First-principles data

ordered BiTe<sub>0.25</sub>Se<sub>0.75</sub> (R-3m) (biaxially strained by +2% in the (0001) plane) was studied in GFN1-xTB (tight binding) (remark: doubtful: it relaxed to a cell whose proportions differ from the given one's by over 8%), where its energy relative to the unstrained cell equals 7.665 meV/atom and its mean in-plane stress, positive in tension equals 2.599 GPa.

Within PET-MAD-S 1.6 (machine-learned potential), R8 germanium is found to have a volume of 21 Å³ per atom. As measured, Ge (Fd-3m) has a volume of 22.64 Å³/atom (298 K, diffraction).

PTO (R3m) was studied in SevenNet-l3i5 (machine-learned potential), where its energy of formation equals -2.3 eV per atom. In experiments on PbTiO3 (P4mm), the formation enthalpy is -1191 kJ/mol (single crystal, 298 K, Knudsen effusion mass spectrometry with DSC heat capacities).

Within PBEsol, ordered Cd<sub>0.5</sub>Zn<sub>0.5</sub>O (P3m1) (biaxially strained by +2% in the (0001) plane) is found to have a strain normal to the (0001) plane of -2.036 %.

Ti3VO8 (Cmmm) (-1.2% biaxial strain in the (100) plane) was studied in PBEsol, where its longest distance from Ti to its first shell of neighbours equals 1.965 Å and its strain normal to the (100) plane equals 0.457 %.

A sheet of SbI3 was studied in r2SCAN, where its electron affinity equals 3.9 eV.

Within rev-vdW-DF2, γ-InSe (R3m) is found to have an energy of formation of -0.5 eV per atom. As measured, it has a formation enthalpy of -118 kJ/mol, or -0.6115 eV/atom (rhombohedral, 298 K).

Within HSE06@PBE, GeSi3O8 (C2/m) (-1% biaxial strain in the (010) plane) is found to have a calculated band gap of 6.2 eV.

ordered Cd<sub>0.5</sub>Zn<sub>0.5</sub>S<sub>0.5</sub>Se<sub>0.5</sub> (Pmm2) (biaxially strained by +1% in the (010) plane) was studied in PBE, where its volume equals 25 Å³ per atom.

Within PBE, a 2D sheet of gold monobromide (strained -1% along both in-plane axes) (remark: without LO-TO splitting) is found to have a top optical phonon of 233 cm⁻¹.

Within PBEsol, cubic perovskite BTO (+1.5% strain along the [110] axis, no transverse cell relaxation) (remark: doubtful) is found to have a hole mass (harmonic mean over directions) of 1.110 m_e.

Within PBE+D3(BJ), Al2AsSb (Pmn21) (-3% uniaxial strain along [010]) is found to have a calculated band gap of 0.9 eV.